(010) MgAgN surface (Pnma, #62), 3.6 Å film by PET-MAD-S 1.6 (machine-learned potential) -> E_surf 0.77 J/m2
(0001) hexagonal La2O3 surface (P-3m1, #164), 6.0 Å film by PBEsol+D3(BJ)+SOC -> ionization potential 5.56 eV
half-Heusler LiCdAs (F-43m), (110) surface, 11.2 Å film by PBEsol+D3(BJ) (remark: doubtful: it includes the strain energy of another functional's geometry) -> E_surf 0.85 J/m2
(11-20) InGaTe2 surface (R-3m, #166), 4.2 Å film by PW91 -> ionization potential 5.19 eV
ScIn3O6 (R3) by SevenNet-0+D3(BJ) (machine-learned potential) -> single-crystal elastic constant C44 57.75 GPa
In5AlAs6 (Cm, #8), neutral As_In (site 1 of 5), 36-atom cell, from the pure elements by DFT-PBE (remark: doubtful: it includes the strain energy of another functional's geometry) -> formation enthalpy 1.52 eV
Cd2HgZnS4 (Amm2, #38) by rSCAN (remark: doubtful: it includes the strain energy of another functional's geometry) -> energy relative to the composition-weighted average of Cd3ZnS4 and Hg3ZnS4 in their Amm2 forms 2.427 meV atom⁻¹
trigonal Te, neutral Te_i, 27-atom cell by PBE+D3(BJ) -> maximum atomic displacement in the host lattice 0.976 Å
(0001) D019 WCo3 surface (P63/mmc, #194), 8.2 Å film by DFT-PBE -> WF 5.09 eV
Ge2CSi3N8 (Pm, #6) by SCAN -> calculated band gap 1.94 eV
HfZrS4 (C2/m), sheet, 2 layers by PBE+D3(BJ) -> electron affinity χ 5.31 eV
(10-10) wurtzite BP surface, 8.3 Å film by RPBE -> calculated band gap 0.81 eV [measured: bulk BP (adamantine, F-43m): band gap 2.0 eV (300 K)]
(100) antiferrodistortive SrTiO3 surface, 11.0 Å film by DFT-HSE06 -> ionization potential 7.28 eV [measured: SrTiO3 (cubic perovskite, Pm-3m): ionisation energy 7.5 eV ((001) face, photoelectron spectroscopy)]
WMo3S5Se3 (Pm) by rev-vdW-DF2 (remark: doubtful) -> effective mass of electrons 0.66 m_0
Si4C3Ge (Amm2, #38) by DFT-PBE -> density of electronic states g(E) within roughly 0.4 eV on either side of the Fermi level 0.111 states/eV per atom
Ge3Sn2SiN8 (Pm, #6) by DFT (LDA) (remark: doubtful: it includes the strain energy of another functional's geometry) -> energy relative to the composition-weighted average of Ge3Si3N8 and Ge3Sn3N8 in their Pm forms 13.88 meV atom⁻¹